DFT results

CaFeSi2O6 [C2/c] by MS2 -> volume 10.6 Å³ per atom; vs measured: volume 11.27 Å³/atom (297 K, diffraction)
beta-nickel monoaluminide by DFT-PBE -> a 2.893 Å; vs measured: a = 2.887 Å (B2 (CsCl type), stoichiometric)
rock salt zirconium carbide by vdW-DF-cx -> a 4.682 Å; vs measured: a = 4.689 Å (NaCl type)
A15 trichromium silicide by BEEF-vdW -> volume 11.5 Å³ per atom; vs measured: volume 11.81 Å³/atom (diffraction)
orthorhombic O6RbTe2Y [Pnma, no. 62], r²SCAN-relaxed geometry by evGW0 -> computed Eg 5.62 eV
ilmenite cobalt(II) titanate, structure from r2SCAN with a Hubbard U correction by PBEsol-1/2 -> computed Eg 0.12 eV; vs measured: band gap 2.28 eV
AlSb [F-43m] by r2SCAN+D4 -> heat of formation -0.24 eV/atom; vs measured: formation enthalpy -50.4 kJ/mol (zincblende, 298.15 K)
cubic magnesium silicide [Fm-3m, no. 225] by DFT-r2SCAN -> heat of formation -0.20 eV/atom; vs measured: formation enthalpy -67 kJ/mol